DFT results

| Crystal | Symmetry | System | Theory | Volume [Å³/atom] | lab value |
|---|---|---|---|---|---|
| WTi3Si4 | Pmm2 | -3% uniaxial strain along [001] | PBE | 14.8 | - |
| tetragonal InAgO | P4/mmm, No. 123 | - | WC | 17.1 | - |
| tetragonal SrNbO<sub>2</sub>Se | P4/mmm, No. 123 | at 10 GPa | AM05 | 16.0 | - |
| trigonal TiWCN | P3m1, No. 156 | - | LDA | 9.9 | - |
| orthorhombic SnCdSeTe | Pmn2<sub>1</sub>, No. 31 | - | rev-vdW-DF2 | 29.9 | - |
| tetragonal Ge<sub>2</sub>ZrSnO<sub>6</sub> | I4mm, No. 107 | - | SevenNet-0 (machine-learned potential) | 13.9 | - |
| tetragonal Sr<sub>2</sub>HfZrO<sub>6</sub> | I4/m, No. 87 | -2% biaxial strain in the (110) plane | PBE | 13.7 | - |
| KF | Fm-3m | - | LDA | 17.1 | volume 19.11 Å³/atom (diffraction) |
| rhombohedral InBi<sub>3</sub>Te<sub>3</sub> | R3m, No. 160 | +3% biaxial strain in the (0001) plane | PBE+D3(BJ) | 32.8 | - |
| wurtzite aluminum phosphide | - | - | LDA | 20.1 | - |
| monoclinic Nb6C5 | C2/m | -1.2% uniaxial strain along [100] | PBE | 12.2 | unstrained Nb6C5 (C2/m): volume 12.00 Å³/atom (diffraction) |
| orthorhombic Hf<sub>3</sub>Ni<sub>2</sub>Si<sub>3</sub> | Cmcm, No. 63 | - | MACE-MPA-0 (machine-learned potential) | 15.3 | volume 15.35 Å³/atom (diffraction) |